{"compound": "Rb2Cu2TiS4", "space_group": "P42/mcm", "system": "+0.5% biaxial strain in the (001) plane", "method": "WC", "computed Eg (direct) [eV]": 1.879}
{"compound": "hexagonal CdZnSSe", "space_group": "P63mc", "method": "DFT (PBEsol)", "computed Eg (direct) [eV]": 1.089, "measured": "Cd0.5Zn0.5S0.5Se0.5 (wurtzite, P63mc): band gap 2.43 eV (film, 300 K, optical transmission)"}
{"compound": "α-Zn3P2", "space_group": "P42/nmc", "system": "-3% isotropic strain within the (001) plane", "method": "evGW0@r2SCAN", "computed Eg (direct) [eV]": 0.806, "measured": "unstrained Zn3P2 (P42/nmc): band gap 1.5 eV"}
{"compound": "tetragonal BaMgSbH", "space_group": "P4/nmm", "method": "PBEsol+D3", "computed Eg (direct) [eV]": 0.745}
{"compound": "tetragonal InO", "space_group": "P41212", "method": "r2SCAN meta-GGA", "computed Eg (direct) [eV]": 2.989}
{"compound": "trigonal Ga7AlSe5S3", "space_group": "P3m1", "system": "+2.25% equibiaxial strain in (0001), other strain components zero", "method": "r2SCAN+D3(BJ)", "computed Eg (direct) [eV]": 1.278}
{"compound": "triclinic C7H7ClO4", "space_group": "P-1", "method": "M06-SX", "computed Eg (direct) [eV]": 4.229}
{"compound": "rhombohedral Y2AsPO6", "space_group": "R3m", "system": "constrained to the Sc2AsPO6 lattice", "method": "DD-RSH-CAM", "computed Eg (direct) [eV]": 6.419}
{"compound": "hexagonal W2MoSe6", "space_group": "P-6m2", "system": "-0.75% isotropic strain within the (0001) plane", "method": "HSE06+D3", "computed Eg (direct) [eV]": 1.885, "strain energy [meV per atom]": 1.871, "average in-plane stress (tensile positive) [GPa]": -1.846}
{"compound": "Na2K2ZnBi2", "space_group": "R-3m", "method": "DFT (PBEsol)", "computed Eg (direct) [eV]": 0.346}
{"compound": "AgCN", "space_group": "R3m", "system": "-1% biaxial strain in the (11-20) plane", "method": "HSE06+D3", "computed Eg (direct) [eV]": 5.130, "harmonic average of the effective mass of holes over crystal directions [m0]": 1.505, "strain energy [meV per atom]": 2.608, "average in-plane stress (tensile positive) [GPa]": -2.004}
{"compound": "trigonal La3Y2LuO9", "space_group": "P3m1", "method": "HSE06 hybrid DFT", "computed Eg (direct) [eV]": 5.132}